Compound	Space group	System	Theory	Remark	Result	experiment
As2Sb2SeTe5	R3m, No. 160	-	SevenNet-0+D3(BJ) (machine-learned potential)	without LO-TO splitting	highest phonon wavenumber at q = 0 (without LO–TO splitting) 189 cm^-1	-
Cu2NiSn	Fm-3m	-	PBEsol	-	unit-cell edge length a 5.981 Å; mass density 9.451 g cm⁻³; mean distance to the closest neighbouring atom 2.590 Å	a = 5.966 Å
ordered AlP0.5As0.5	P3m1, No. 156	+1.5% biaxial strain in the (0001) plane	PBEsol	-	static dielectric constant ε0 11.2	-
Li2O6SbTa	R3, No. 146	-	PBEsol	-	directionally averaged hole effective mass (harmonic mean) 2.132 m0	-
CoNiSi4	R-3m, No. 166	-	LDA	-	ΔEf -0.58 eV/atom	-
GaLi2Pt	F-43m, No. 216	-1.5% biaxial strain in the (110) plane	r²SCAN	-	electronic DOS in a window of about ±0.2 eV centered on the Fermi energy 0.318 states/eV per atom; average vF 9.128 10⁵ m/s	-
Cs2CuI6In	Fm-3m, No. 225	at 4 GPa	MACE-MPA-0+D3(BJ) (machine-learned potential)	without LO-TO splitting	highest phonon wavenumber at q = 0 (without LO–TO splitting) 163 cm^-1	-
AuLiO	Cmme, No. 67	-	PBEsol	-	minimum optical phonon frequency ω_min at the Γ point (imaginary modes negative) -40.26 cm^-1	-
CGeOSn	R3m, No. 160	-	PBEsol	-	me* 0.25 m0	-
O9Pb2SnZr3	P-3m1, No. 164	-	r²SCAN	-	directionally averaged hole effective mass (harmonic mean) 0.531 m0	-
F8FeMg3	Cmmm, No. 65	+1.8% shear strain between [010] and [100]	PBEsol+U	-	net magnetization 0.33 μ_B/atom	-
B2 AlSc	Pm-3m, No. 221	-	PBEsol	-	single-crystal elastic constant C44 96.80 GPa; ν_VRH 0.269	-